Calculated properties

| compound | space group | system | theory | remark | result | experiment |
|---|---|---|---|---|---|---|
| Ni3O4 | Fd-3m | - | PET-OMAD-S (machine-learned potential) | - | volume 9.2 Å^3/atom | - |
| Ge3C | R3m | - | DFT (PBE) | - | formation energy from the elements 0.56 eV per atom | - |
| Ti6AgAu intermetallic | P4/mmm, No. 123 | P4/mmm configuration, 67% heteroatomic pairs | DFT (PBE) | - | density of electronic states g(E) within roughly 0.4 eV on either side of the Fermi level 1.577 states/eV per atom; relative energy E_rel (reference: Fm-3m ordering) 1.139 meV per atom | - |
| strontium titanium hafnium oxide Sr2TiHfO6 | P4/mmm, No. 123 | - | DFT (PBEsol) | - | volume 12.9 Å^3/atom | - |
| Pt3TeSSe4 | Cm, No. 8 | at 1 GPa | r2SCAN+D3(BJ) | - | longest Se bond length in the first coordination shell 2.541 Å; volumetric strain -2.876 % | - |
| TiCu intermetallic | P4/nmm, No. 129 | -1.5% (001) biaxial strain | DFT-LDA | - | perpendicular strain ε_⊥ along the (001) normal 1.884 % | - |
| In2VCS | P-6m2, No. 187 | - | DFT (PBEsol) | - | crystal density 5.810 g cm⁻³; mean nearest-neighbour distance 2.415 Å; a-axis lattice constant 3.417 Å; c-axis length 9.174 Å; mean distance between the indium site and the 4 closest atoms 2.715 Å | - |
| HgGaTe2 | R-3m | - | RPBE | - | average Fermi velocity 11.55 10⁵ m/s | - |
| strontium hafnium titanium oxide Sr3HfTi2O9 | P-3m1, No. 164 | -1.5% (0001) biaxial strain | DFT (PBEsol) | without LO-TO splitting | highest optical phonon frequency at Γ 881 1/cm | - |
| NbNi2Zn | P4/mmm | - | PET-OMat-S (machine-learned potential) | - | formation energy from the elements -0.22 eV per atom | - |
| Bi4O3Se3 | C2, No. 5 | fixed Bi4O3S3 cell | PBE+D3(BJ) | - | mean nearest-neighbour distance 2.425 Å; average first-shell bond length around the Se site 2.818 Å | - |
| rock-salt sodium fluoride | - | +2% uniaxial deformation along [110] | DFT (PBE) | without LO-TO splitting | highest optical phonon frequency at Γ 234 1/cm | unstrained NaF (Fm-3m): highest zone-centre phonon = 250.5 cm⁻¹ |
| Sn2S2SeTe | - | sheet | r2SCAN meta-GGA | doubtful: the cells may differ in a second way, such as a distortion that only some of them made, so their differences needn't come from the stated change | workfunction 5.19 eV | - |
| silver plumbite | C2/c, No. 15 | -4.5% (001) biaxial strain | r2SCAN meta-GGA | - | longest Ag bond length in the first coordination shell 2.100 Å; perpendicular strain ε_⊥ along the (001) normal 4.928 % | - |
| CoAuBi4 intermetallic | C2/m, No. 12 | - | vdW-DF2 | - | formation energy from the elements 0.35 eV per atom | - |
| platinum titanium nitride PtTiN2 | R-3m, No. 166 | - | SevenNet-l3i5 (machine-learned potential) | doubtful: it relaxed to a cell whose proportions differ from the given one's by over 8%; without LO-TO splitting | highest optical phonon frequency at Γ 566 1/cm | - |
| rutile tin(IV) oxide | P42/mnm, No. 136 | +2.4% shear, axes [001] and [100] | GW (G₀W₀@PBE) | - | calculated band gap 2.27 eV | unstrained SnO2 (rutile, P42/mnm): band gap = 3.5 eV |
| scandium indium nitride ScInN2 | R-3m, No. 166 | - | DFT-LDA | - | average high-frequency dielectric constant 9.418 | - |
| Co4HfZrSi4 | C2/m | +2% biaxial strain in the (010) plane | r2SCAN meta-GGA | - | volume 13.5 Å^3/atom | - |
| L10 CuNi | P4/mmm, No. 123 | +3% uniaxial deformation along [100] | r2SCAN meta-GGA | without LO-TO splitting | highest optical phonon frequency at Γ 288 1/cm | - |
| anti-K2NiF4-type Ba4As2O | - | - | DFT (PBE) | - | calculated min. direct gap 0.674 eV | - |
| MoSeTe | P63mc, No. 186 | - | PBE+D2 | - | volume 22.8 Å^3/atom | - |
| cadmium mercury telluride CdHgTe2 | P3m1, No. 156 | +1% (0001) biaxial strain | DFT (PBEsol) | - | energy relative to the unstrained structure 1.442 meV per atom; mean in-plane normal stress in the tension-positive convention 0.724 GPa | - |
| Re3Mn3In2C2 | P-4m2 | -4.5% biaxial strain in the (001) plane, other dimensions held | SCAN | not the ground state | density of electronic states g(E) within roughly 0.2 eV on either side of the Fermi level 0.588 states/eV per atom; spin polarization P close to the Fermi level -23.24 %; largest atomic spin magnetic moment 2.646 μB | - |